We ran LDA on Li2WO6Te [P2_1/c] and found that its lattice parameter a is 5.276 Å, its b-axis lattice constant is 12.720 Å, its lattice parameter c is 8.332 Å and its lattice angle β is 125.42 °. As measured, Tl2SeO4 (Pnma) has a = 7.939, b = 6.084, c = 10.965 Å (diffraction, on the paper's own axes). We ran BLYP on Tl2SeO4 [Pnma] (remark: it relaxed far from the starting structure) and found that its lattice parameter a is 8.443 Å, its b-axis lattice constant is 6.624 Å and its lattice parameter c is 11.578 Å. We ran HSEsol on Ti3Na2O7 [P2_1/m] and found that its lattice parameter a is 8.501 Å, its b-axis lattice constant is 3.755 Å, its lattice parameter c is 9.045 Å and its lattice angle β is 101.67 °. Experiment gives Mo3Fe2O8 (P63mc) a = 5.782, c = 10.07 Å (single crystal, 300 K, synchrotron single-crystal XRD). We ran r²SCAN+rVV10 on kamiokite (Mo3Fe2O8) and found that its lattice parameter a is 5.763 Å and its lattice parameter c is 9.849 Å. As measured, NiSc (Pm-3m) has a = 3.171 Å (polycrystal, X-ray diffraction). When NiSc [Pm-3m] is calculated with PBE+D3, the lattice parameter a is 3.124 Å. Experiment gives Hg2Pt (P4/mmm) a = 4.68, c = 2.91 Å. We ran LAK on Hg2Pt [P4/mmm] and found that its lattice parameter a is 4.926 Å and its lattice parameter c is 3.039 Å. As measured, Fe5Y3O12 (Ia-3d) has a = 12.38 Å (garnet, 298 K). When Fe5Y3O12 garnet is calculated with rVV10, the lattice parameter a is 12.438 Å. As measured, SnMgSrSe4 (Fdd2) has a = 21.76, b = 21.858, c = 13.406 Å (293 K, diffraction, on the paper's own axes). When SnMgSrSe4 [Fdd2] is calculated with rVV10, the lattice parameter a is 22.093 Å, the b-axis lattice constant is 22.165 Å and the lattice parameter c is 13.588 Å. When rhombohedral CsGeCl3 is calculated with r²SCAN+D3, the lattice parameter a is 7.613 Å and the lattice parameter c is 9.364 Å. Experimentally, Ni2HfSn (Fm-3m) has a = 6.237 Å (AlCu2Mn type, powder). When full-Heusler Ni2HfSn [Fm-3m] is calculated with r²SCAN+D3, the lattice parameter a is 6.197 Å. In experiments on AlSb (F-43m), a = 6.136 Å (zincblende, 298 K). We ran RPBE on B3 AlSb and found that its lattice parameter a is 6.277 Å. As measured, Nb4Sr5O15 (P-3c1) has a = 5.655 Å (powder X-ray diffraction). We ran LDA on Nb4Sr5O15 [P-3c1] and found that its lattice parameter a is 5.593 Å and its lattice parameter c is 22.525 Å. Measurements on RuSe2 (Pa-3) find a = 5.934 Å (pyrite). We ran optB86b-vdW on RuSe2 [Pa-3] and found that its lattice parameter a is 5.975 Å. In the lab, V5Si3 (I4/mcm) shows a = 9.429, c = 4.757 Å. We ran MS2 on tetragonal V5Si3 and found that its lattice parameter a is 9.344 Å and its lattice parameter c is 4.688 Å. Experiment gives Ag2Gd (I4/mmm) a = 3.728, c = 9.296 Å (MoSi2 type, X-ray diffraction). We ran r²SCANh on Ag2Gd [I4/mmm] and found that its lattice parameter a is 3.758 Å and its lattice parameter c is 9.267 Å. When Na2B8O13 [P2_1/c] is calculated with BLYP, the lattice parameter a is 8.780 Å, the b-axis lattice constant is 18.243 Å, the lattice parameter c is 6.707 Å and the lattice angle β is 93.55 °. When FeB-type PtY is calculated with PBEsol, the lattice parameter a is 6.956 Å, the b-axis lattice constant is 4.476 Å and the lattice parameter c is 5.505 Å. In experiments on Cu2La (P6/mmm), a = 4.346, c = 3.82 Å (300 K, powder X-ray diffraction). When Cu2La [P6/mmm] is calculated with SCAN, the lattice parameter a is 4.279 Å and the lattice parameter c is 3.856 Å. Experimentally, GaRh (Pm-3m) has a = 3.01 Å (CsCl type). We ran HSE06+D3 on B2 GaRh and found that its lattice parameter a is 2.959 Å. When EuKGeS4 [P2_1] is calculated with optB88-vdW, the lattice parameter a is 6.691 Å, the b-axis lattice constant is 6.573 Å, the lattice parameter c is 8.616 Å and the lattice angle β is 107.94 °. When BaTe4O9 [C2/c] is calculated with r2SCAN, the lattice parameter a is 19.693 Å, the b-axis lattice constant is 4.550 Å, the lattice parameter c is 23.294 Å and the lattice angle β is 113.13 °. As measured, NbCsB2O6 (Pmn21) has a = 7.527, b = 3.988, c = 9.717 Å (diffraction, on the paper's own axes). We ran HSE06+D3 on NbCsB2O6 [Pmn2_1] and found that its lattice parameter a is 7.522 Å, its b-axis lattice constant is 3.956 Å and its lattice parameter c is 9.658 Å. Experiment gives VGdO4 (I41/amd) a = 7.211, c = 6.35 Å (zircon type, X-ray diffraction). When VGdO4 [I4_1/amd] is calculated with vdW-DF3-opt2, the lattice parameter a is 7.214 Å and the lattice parameter c is 6.344 Å. As measured, Fe3Sn2 (R-3m) has a = 5.344, c = 19.845 Å (rhombohedral). We ran r²SCAN+D3 on kagome Fe3Sn2 [R-3m] and found that its lattice parameter a is 5.310 Å and its lattice parameter c is 19.736 Å. Experimentally, MoN (P63mc) has a = 5.725, c = 5.608 Å (hexagonal, N superlattice). We ran PBEsol on delta-MoN [P6_3mc] and found that its lattice parameter a is 5.682 Å and its lattice parameter c is 5.621 Å. Experiment gives Ni3S2 (R32) a = 5.746, c = 7.134 Å (heazelwoodite, rhombohedral). When Ni3S2 [R32] is calculated with r2SCAN, the lattice parameter a is 5.690 Å. When LaB4 (P4/mbm) is measured, a = 7.323, c = 4.181 Å (tetragonal). When LaB4 [P4/mbm] is calculated with PBEsol, the lattice parameter a is 7.264 Å and the lattice parameter c is 4.151 Å. In the lab, TlBr (Pm-3m) shows a = 3.97 Å (CsCl type, 298 K). When CsCl-type TlBr [Pm-3m] is calculated with r²SCANh, the lattice parameter a is 3.997 Å. In experiments on Tl6SeI4 (P4/mnc), a = 9.18, c = 9.68 Å. We ran r²SCAN+rVV10 on Tl6SeI4 [P4/mnc] and found that its lattice parameter a is 9.126 Å and its lattice parameter c is 9.696 Å. We ran HSE06 on MgSrF4 [P2_1] and found that its lattice parameter a is 7.565 Å, its b-axis lattice constant is 16.932 Å, its lattice parameter c is 7.824 Å and its lattice angle β is 104.97 °. Measurements on Rb (Im-3m) find a = 5.6 Å (bcc). When Rb [Im-3m] is calculated with revTPSS, the lattice parameter a is 5.705 Å. In experiments on Ni5Pr (P6/mmm), a = 4.948, c = 3.973 Å (CaCu5 type). When Ni5Pr [P6/mmm] is calculated with optB88-vdW, the lattice parameter a is 4.978 Å and the lattice parameter c is 3.962 Å.